Computed values

| Compound | Symmetry | System | Functional | Remark | Result | expt. |
|---|---|---|---|---|---|---|
| D022 TaAl3 | I4/mmm | -1.5% biaxial strain in the (100) plane, other dimensions held | HSE06 | - | calculated band gap 0.00 eV | unstrained TaAl3 (I4/mmm): band gap 0 eV (metallic, no gap) |
| Zr4CdSiC2 | P-6m2 | on the lattice of Zr4InSiC2 | PBEsol | - | mean density of states in a window of roughly ±0.2 eV centred on E_F 0.530 states/eV per atom | - |
| Sr3Ca3GeS8 | R-3m | - | SevenNet-0 (machine-learned potential) | - | Voigt–Reuss–Hill shear modulus 26.84 GPa; aggregate Young's modulus Y (VRH) 68.50 GPa; C11 81.90 GPa; C12 31.35 GPa; C13 36.50 GPa; C33 87.30 GPa | - |
| TiMnGa | I4mm | - | PBEsol | - | formation energy from the elements -0.39 eV/atom | - |
| ordered MgGe2S1.5Se1.5 | No. 8 | - | r2SCAN | - | lowest zone-center optical phonon frequency (negative if imaginary) -48.03 cm^-1 | - |
| TiSiO4 | No. 26 | - | MACE-MPA-0+D3(BJ) (machine-learned potential) | without LO-TO splitting | ω_max(Γ) 1082 cm^-1 | - |
| BaHOBr | No. 186 | - | PBEsol | - | lowest zone-center optical phonon frequency (negative if imaginary) 19.47 cm^-1; average ε_∞ 3.115; long-wavelength refractive index n_∞ averaged over polarisation directions 1.765; n_e − n_o 0.001 | - |
| L12 SnPt3 | No. 221 | (001) in-plane biaxial strain of -2% | rev-vdW-DF2 | - | atomic volume 16.6 Å³ per atom | unstrained SnPt3 (Pm-3m): volume 16.00 Å³/atom (diffraction) |
| FeMn2Si | No. 216 | - | PET-OMat-S (machine-learned potential) | not the ground state | bulk modulus 223 GPa | - |
| rock-salt SrO | Fm-3m | - | RPA@r2SCAN | - | formation energy from the elements -3.03 eV/atom | formation enthalpy -3.07 eV/atom (298 K) |
| NbGe2 | No. 139 | - | SCAN | - | mean density of states in a window of roughly ±0.2 eV centred on E_F 0.297 states/eV per atom; mean carrier speed at the Fermi energy 7.314 10⁵ m/s | - |
| CuAlSn2O6 | R3 | at 4 GPa | LDA | - | mean density of states in a window of roughly ±0.2 eV centred on E_F 0.696 states/eV per atom | - |
| YTeBr | No. 59 | (001) in-plane biaxial strain of +1% | r2SCAN+D3(BJ) | - | energy difference ΔE with respect to the unstrained lattice 1.901 meV per atom; average in-plane stress (tensile positive) 0.862 GPa | - |
| ordered Na0.5Cs0.5LaTe2 | No. 10 | in the unit cell of NaLa2TlTe4 | MACE-MPA-0 (machine-learned potential) | without LO-TO splitting | ω_max(Γ) 147 cm^-1 | - |
| ordered In0.25Ga0.75P0.5Sb0.5 | No. 115 | - | PET-OMAD-S (machine-learned potential) | - | formation energy from the elements -0.17 eV/atom | - |
| ordered Ta0.5Nb0.5RhPtZn | No. 21 | - | HSE06 | - | atomic volume 14.8 Å³ per atom | - |